DFT results

Within PBE0, Cs2SiCl5Br (I4mm) (at the lattice parameters of Cs2GeCl5Br) is found to have a calculated band gap of 4.9 eV. Nb4Mn (I4/m) was studied in r²SCAN, where its calculated band gap equals 0.0 eV. Pb5SnS5Te (P3m1) (-3% (11-20) biaxial strain) was studied in optB88-vdW, where its calculated band gap equals 0.0 eV. Within HSE06, Ag2In2SeSTe2 (C2) is found to have a calculated band gap of 1.1 eV. Within TM, Mo2GeN (P6_3/mmc) is found to have a calculated band gap of 0.0 eV. ZrNbW4 (F-43m) was studied in r²SCAN, where its calculated band gap equals 0.0 eV. ordered Mg0.5Zn0.5O (P-4m2) ([001] axis strained uniaxially by +1%) was studied in HSE06, where its calculated band gap equals 3.7 eV. In experiments on Mg0.5Zn0.5O (alloy), the band gap is 4.5 eV (film). LiGaO2 (lithium gallate) (I4_1/amd) was studied in SCAN+rVV10 (remark: doubtful: the cell isn't fully relaxed), where its calculated band gap equals 4.1 eV. As measured, LiGaO2 (orthorhombic, Pna21) has a band gap of 5.6 eV. Y2NiSi (Amm2) (at the lattice parameters of Y2IrSi) was studied in HSE06, where its calculated band gap equals 0.0 eV. HfNi2B2 (Fmmm) was studied in HSE12s, where its calculated band gap equals 0.0 eV. Hg3Cd3S5Se (P3m1) was studied in PBEsol, where its calculated band gap equals 0.0 eV. CdMg2S3 (P3m1) was studied in HSE06, where its calculated band gap equals 3.2 eV. Within HSE06, ZrRu2TaN4 (P2/m) is found to have a calculated band gap of 0.0 eV. Ti2MoPt (Fm-3m) (at the lattice parameters of Hf2MoPt) was studied in HSE06, where its calculated band gap equals 0.0 eV. AlN (F-43m) (+2.4% shear strain between [001] and [110]) was studied in HSE06, where its calculated band gap equals 4.4 eV. When unstrained AlN (zincblende, F-43m) is measured, the band gap is 5.34 eV. Within OFR2, RhCu4Al5 (P4/m) is found to have a calculated band gap of 0.0 eV. Within HSE06, LaYSn2 (P4/mmm) is found to have a calculated band gap of 0.0 eV. Ru2Ga3 (I4/mmm) (+1.5% uniaxial strain along [100]) was studied in rev-vdW-DF2, where its calculated band gap equals 0.0 eV. Within HISS, Ca2LaAlN (P4/mmm) (on the lattice of Ca2LaInN) is found to have a calculated band gap of 0.0 eV. C15 NbCr2 (Fd-3m) was studied in HISS+SOC, where its calculated band gap equals 0.0 eV. Within DD-PBE0, Ag2Pb2Se3 (C2/m) is found to have a calculated band gap of 0.6 eV. Within mBJ, chalcopyrite CdSnAs2 (I-42d) is found to have a calculated band gap of 0.3 eV. When CdSnAs2 (I-42d) is measured, the band gap is 0.26 eV. Within PBEsol, Ba4MgZn3Al2 (Cm) is found to have a calculated band gap of 0.0 eV. Be3Hg5S6Se2 (P3m1) was studied in HSE06, where its calculated band gap equals 0.3 eV. Within HSE06, Au2AgAl (P4/mmm) is found to have a calculated band gap of 0.0 eV. Within evGW@r²SCAN, Mg2ZnO3 (P-6m2) is found to have a calculated band gap of 5.0 eV. Within HSE06, CaIn2Se4 (I422) is found to have a calculated band gap of 2.4 eV. Within PBEsol, ordered HgSe0.4Te0.6 (I-4m2) (at the lattice parameters of Cd5Se2Te3) is found to have a calculated band gap of 0.0 eV. Within HSE12, SrCa2Ag2Zn (C2/m) is found to have a calculated band gap of 0.0 eV. Within HSE06, MgCu2In (P4/mmm) is found to have a calculated band gap of 0.0 eV. Mo2C (dimolybdenum carbide) (P-3m1) was studied in HSE06, where its calculated band gap equals 0.0 eV. In experiments on MoC0.5 (alloy, β, hexagonal, P63/mmc), the band gap is 0 eV (a metal, no gap). Within HSE06, RbPbSbCl6 (P312) (at p = 1 GPa) is found to have a calculated band gap of 3.8 eV.